First-principles data

| formula | symmetry | system | functional | remark | result | experiment |
|---|---|---|---|---|---|---|
| KAgF4 | I4/mcm | - | CAM-B3LYP | - | calculated largest eigenvalue gap in the neighborhood of the Fermi level 7.293 eV; calculated electronic gap between occupied and empty levels 7.293 eV | - |
| GaAl3P2As2 | Amm2 | Sn-for-As substitution, sublattice concentration 1/8 | DD-r2SCANH | doubtful | calculated largest eigenvalue gap in the neighborhood of the Fermi level 0.804 eV; net spin magnetic moment per cell 0.000 μ_B; largest local spin magnetic moment μ_spin 0.000 μ_B | - |
| KClF2 | R-3m | - | AM05 | - | calculated largest eigenvalue gap in the neighborhood of the Fermi level 3.083 eV; calculated electronic gap between occupied and empty levels 3.083 eV | - |
| LiRuBi2O6 | P21/c | - | HISS | not the ground state | calculated largest eigenvalue gap in the neighborhood of the Fermi level 1.746 eV; calculated electronic gap between occupied and empty levels 1.746 eV; largest local spin magnetic moment μ_spin 1.897 μ_B | - |
| LiCd2GaSe4 | I-4 | - | HISS | - | calculated largest eigenvalue gap in the neighborhood of the Fermi level 2.670 eV; calculated electronic gap between occupied and empty levels 2.670 eV | - |
| SrHfO3 | Pnma | - | DFT (PBEsol) | - | calculated largest eigenvalue gap in the neighborhood of the Fermi level 4.159 eV; calculated electronic gap between occupied and empty levels 4.159 eV | SrHfO3 (Pnma): band gap = 6.1 eV (film, spectroscopic ellipsometry) |
| Fr2ScInCl6 | Fm-3m | neutral native Sc interstitial, 30-atom supercell | r2SCAN meta-GGA | - | calculated largest eigenvalue gap in the neighborhood of the Fermi level 1.433 eV; calculated electronic gap between occupied and empty levels 0.000 eV | - |
| Cs2TeCl4Br2 | I4/mmm | neutral Br monovacancy, 36-atom supercell | HISS | - | calculated largest eigenvalue gap in the neighborhood of the Fermi level 1.951 eV; calculated electronic gap between occupied and empty levels 1.951 eV; net spin magnetic moment per cell 1 μ_B; largest local spin magnetic moment μ_spin 0.348 μ_B | - |